{"compound": "GaAlNAs", "space_group": "Cc", "system": "lattice fixed to that of GaAlNP", "method": "HSE", "computed smallest direct gap [eV]": 2.214}
{"compound": "N", "space_group": "P63/mmc", "system": "+1.5% uniaxial strain along [11-20]", "method": "r²SCAN+D3(BJ)", "computed smallest direct gap [eV]": 7.455, "expt.": "N2 (Pa-3): optical gap = 8.5 eV (film, 6 K, VUV absorption)"}